Simulation summary

At the HSEsol level, ordered Ga0.75Al0.25Sb in Amm2 (+2.4% uniaxial strain along [001]) shows a calculated lowest direct band-gap energy E_dir of 0.885 eV, a strain energy of 3.424 meV atom⁻¹ and a tension-positive uniaxial stress of 1.651 GPa.
According to DD-RSH-CAM, ZrTiS6 in Pm (+5.4% shear strain between [010] and [001]) has a calculated lowest direct band-gap energy E_dir of 1.659 eV.
At the hybrid DFT (HSE06) level, ordered Mg0.25Zn0.75Se0.75Te0.25 in P3m1 (+1% biaxial strain in the (11-20) plane, other dimensions held) shows a calculated lowest direct band-gap energy E_dir of 1.423 eV, a strain energy of 1.964 meV atom⁻¹ and an avg. in-plane stress (+ = tension) of 1.213 GPa.
At the DFT (r2SCAN) level, InLiRbCsH6 in P3m1 shows a calculated lowest direct band-gap energy E_dir of 2.219 eV.
According to DSH, NbLi3S3Te in R3m (+2% biaxial strain in the (0001) plane, other dimensions held) has a calculated lowest direct band-gap energy E_dir of 4.691 eV.
According to r2SCAN+D3(BJ), Hf4TiS6Se4 in P3m1 (-0.5% uniaxial strain along [1-100]) has a calculated lowest direct band-gap energy E_dir of 0.465 eV.
At the hybrid DFT (HSE06) level, ScLiSe2 in P-3m1 shows a calculated lowest direct band-gap energy E_dir of 2.984 eV and a hole conductivity effective mass (directional harmonic mean) of 0.373 mₑ.
At the rev-vdW-DF2 level, V2MgO6 in C2/m (-2.4% biaxial strain in the (010) plane) shows a calculated lowest direct band-gap energy E_dir of 2.752 eV.
According to DD-PBE0, tetragonal double perovskite WCdSr2O6 in I4/m (at 6 GPa) has a calculated lowest direct band-gap energy E_dir of 5.193 eV.
According to hybrid DFT (HSE06), ordered In0.5Al0.5P0.5As0.5 in P3m1 (-1.5% uniaxial strain along [1-100]) has a calculated lowest direct band-gap energy E_dir of 2.018 eV.
According to HSE06@PBE, cubic antiperovskite Ca3NSb (at 1.5 GPa) has a calculated lowest direct band-gap energy E_dir of 1.290 eV.
At the HSE06+D3 level, β-InSe (+0.5% uniaxial strain along [11-20]) shows a calculated lowest direct band-gap energy E_dir of 1.235 eV. Measurements on unstrained InSe (P63/mmc) find a band gap of 1.27 eV (300 K, optical absorption).